{"formula": "K3AuPo2", "sg": "R-3c", "case": "gap: own, wavelength: 589, thickness: 500", "xc": "r2SCAN+rVV10 with independent particles and r2SCAN+rVV10's gap", "high-frequency dielectric constant ε∞ in the independent-particle approximation": 5.40}
{"formula": "CdBr2", "sg": "P63mc", "xc": "r2SCAN+rVV10 with independent particles and HSE06's gap", "high-frequency dielectric constant ε∞ in the independent-particle approximation": 3.99, "Abbe number": 25.6, "variation of the optical absorption onset with polarisation [eV]": 0.26, "photovoltaic efficiency limit for an absorber thickness of 500 nm [%]": 0.0, "absorption coefficient at 589 nm [per μm]": 0.00}
{"formula": "AgI2", "sg": "P2_1/c", "xc": "r2SCAN+rVV10 with independent particles and HSE06's gap", "high-frequency dielectric constant ε∞ in the independent-particle approximation": 6.92, "variation of the optical absorption onset with polarisation [eV]": 0.18, "photovoltaic efficiency limit for an absorber thickness of 500 nm [%]": 16.3}
{"formula": "KNa3BaP2", "sg": "R3m", "xc": "r2SCAN+rVV10 with independent particles and HSE06's gap", "high-frequency dielectric constant ε∞ in the independent-particle approximation": 6.93, "variation of the optical absorption onset with polarisation [eV]": 0.01, "absorption coefficient at 589 nm [per μm]": 7.39}
{"formula": "RaHgTeS", "sg": "Cmc2_1", "xc": "r2SCAN with independent particles and vdW-DF-cx's gap", "high-frequency dielectric constant ε∞ in the independent-particle approximation": 9.05, "variation of the optical absorption onset with polarisation [eV]": 0.50}
{"formula": "Ba2Zn2As2O", "sg": "C2/m", "xc": "r2SCAN with independent particles and r2SCAN's gap", "high-frequency dielectric constant ε∞ in the independent-particle approximation": 8.83, "variation of the optical absorption onset with polarisation [eV]": 0.59}
{"formula": "BrF3", "sg": "Cmc21", "xc": "r2SCAN with independent particles and HSE06's gap", "high-frequency dielectric constant ε∞ in the independent-particle approximation": 2.92, "Abbe number": 30.3, "variation of the optical absorption onset with polarisation [eV]": 0.10, "absorption coefficient at 589 nm [per μm]": 0.00}
{"formula": "Th3Pt4Sb4", "sg": "I-42m", "xc": "r2SCAN+rVV10 with independent particles and r2SCAN+rVV10's gap", "high-frequency dielectric constant ε∞ in the independent-particle approximation": 20.59, "variation of the optical absorption onset with polarisation [eV]": 0.03}
{"formula": "chalcopyrite AgAlSe2", "sg": "I-42d", "xc": "r2SCAN+rVV10 with independent particles and r2SCAN+rVV10's gap", "high-frequency dielectric constant ε∞ in the independent-particle approximation": 6.44, "variation of the optical absorption onset with polarisation [eV]": 0.27}
{"formula": "Ca2ZnN2", "sg": "I4/mmm", "xc": "an independent-particle absorption spectrum (r2SCAN, shifted to HSE06's gap)", "high-frequency dielectric constant ε∞ in the independent-particle approximation": 5.63, "variation of the optical absorption onset with polarisation [eV]": 0.04, "theoretical optical absorption edge minus bandgap [eV]": 0.96}
{"formula": "rock-salt ScN", "sg": "Fm-3m", "experiment": "refractive index 2.46; ScN (Fm-3m): electronic permittivity 8.3 (film, spectroscopic ellipsometry)", "xc": "an independent-particle absorption spectrum (r2SCAN+rVV10, shifted to HSE06's gap)", "high-frequency dielectric constant ε∞ in the independent-particle approximation": 8.78, "independent-particle birefringence Δn in the long-wavelength limit": 0.000, "long-wavelength refractive index (IPA)": 2.96, "variation of the optical absorption onset with polarisation [eV]": 0.00, "theoretical optical absorption edge minus bandgap [eV]": 1.09}
{"formula": "antimony selenobromide", "sg": "Pnma", "xc": "an independent-particle absorption spectrum (r2SCAN+D4, shifted to HSE06's gap)", "high-frequency dielectric constant ε∞ in the independent-particle approximation": 8.66, "independent-particle birefringence Δn in the long-wavelength limit": 0.407, "long-wavelength refractive index (IPA)": 2.94, "theoretical optical absorption edge minus bandgap [eV]": 0.35}
{"formula": "BaHf2SnO6", "sg": "R3m", "xc": "r2SCAN with independent particles and HSE06's gap", "high-frequency dielectric constant ε∞ in the independent-particle approximation": 4.60, "Abbe number": 26.2, "variation of the optical absorption onset with polarisation [eV]": 0.00, "absorption coefficient at 589 nm [per μm]": 0.00}
{"formula": "CsBrCl4", "sg": "P-1", "xc": "r2SCAN+rVV10 with independent particles and HSE06's gap", "high-frequency dielectric constant ε∞ in the independent-particle approximation": 3.86, "Abbe number": 13.3, "variation of the optical absorption onset with polarisation [eV]": 0.23, "absorption coefficient at 589 nm [per μm]": 0.00}
{"formula": "beta-gallium(II) sulfide", "sg": "P6_3/mmc", "experiment": "electronic permittivity 6.7 (hexagonal, in the basal plane)", "xc": "r2SCAN+rVV10 with independent particles and HSE06's gap", "high-frequency dielectric constant ε∞ in the independent-particle approximation": 6.21, "variation of the optical absorption onset with polarisation [eV]": 0.87, "photovoltaic efficiency limit for an absorber thickness of 500 nm [%]": 4.9, "absorption coefficient at 589 nm [per μm]": 0.00}
{"formula": "CsCu3S2", "sg": "P-3m1", "xc": "an independent-particle absorption spectrum (r2SCAN, shifted to HSE06's gap)", "high-frequency dielectric constant ε∞ in the independent-particle approximation": 4.63, "independent-particle birefringence Δn in the long-wavelength limit": 0.242, "long-wavelength refractive index (IPA)": 2.15, "Abbe number": 6.6, "variation of the optical absorption onset with polarisation [eV]": 0.89, "theoretical optical absorption edge minus bandgap [eV]": 0.20}
{"formula": "Na4P2Se6", "sg": "Cmce", "xc": "r2SCAN+rVV10 with independent particles and HSE06's gap", "high-frequency dielectric constant ε∞ in the independent-particle approximation": 5.19, "Abbe number": 10.6, "variation of the optical absorption onset with polarisation [eV]": 0.22, "photovoltaic efficiency limit for an absorber thickness of 500 nm [%]": 3.4, "absorption coefficient at 589 nm [per μm]": 0.00}
{"formula": "Si2SBr2", "sg": "Cmcm", "xc": "an independent-particle absorption spectrum (r2SCAN+rVV10, shifted to HSE06's gap)", "high-frequency dielectric constant ε∞ in the independent-particle approximation": 4.70, "theoretical optical absorption edge minus bandgap [eV]": 0.10}
{"formula": "SiClF2", "sg": "P-1", "xc": "r2SCAN+rVV10 with independent particles and HSE06's gap", "high-frequency dielectric constant ε∞ in the independent-particle approximation": 2.70, "Abbe number": 6.3, "photovoltaic efficiency limit for an absorber thickness of 500 nm [%]": 5.4, "absorption coefficient at 589 nm [per μm]": 0.00}
{"formula": "CdSiSe3", "sg": "I-42d", "xc": "r2SCAN with independent particles and HSE06's gap", "high-frequency dielectric constant ε∞ in the independent-particle approximation": 5.97, "Abbe number": 10.7, "variation of the optical absorption onset with polarisation [eV]": 0.02, "photovoltaic efficiency limit for an absorber thickness of 500 nm [%]": 5.0, "absorption coefficient at 589 nm [per μm]": 0.00}
{"formula": "mixed-valence perovskite CsAuCl3", "case": "gap: own, wavelength: 589, thickness: 30", "xc": "r2SCAN with independent particles and r2SCAN's gap", "high-frequency dielectric constant ε∞ in the independent-particle approximation": 8.13}
{"formula": "Rb2SnI6", "sg": "Fm-3m", "xc": "r2SCAN+rVV10 with independent particles and HSE06's gap", "high-frequency dielectric constant ε∞ in the independent-particle approximation": 4.77, "variation of the optical absorption onset with polarisation [eV]": 0.00, "absorption coefficient at 589 nm [per μm]": 7.69}
{"formula": "CaNb2WSe6", "sg": "P-62m", "case": "gap: own, wavelength: 589, thickness: 500", "xc": "r2SCAN with independent particles and r2SCAN's gap", "high-frequency dielectric constant ε∞ in the independent-particle approximation": 11.46}
{"formula": "CsLuZnTe3", "sg": "Cmcm", "xc": "r2SCAN+rVV10 with independent particles and r2SCAN+rVV10's gap", "high-frequency dielectric constant ε∞ in the independent-particle approximation": 6.85, "variation of the optical absorption onset with polarisation [eV]": 0.78}